Simulation summary

As measured, In3PAs2 (alloy, F-43m) has a band gap of 0.7 eV (0 K, transmission edge and photoluminescence). According to HSEsol, trigonal In3PAs2 (P3m1) has a computed smallest valence-to-conduction band gap at the same k-point of 0.579 eV.
As measured, CdS (P63mc) has a band gap of 2.42 eV (wurtzite, at Γ). According to HSE06@PBE, hexagonal cadmium sulfide has a computed smallest valence-to-conduction band gap at the same k-point of 2.135 eV.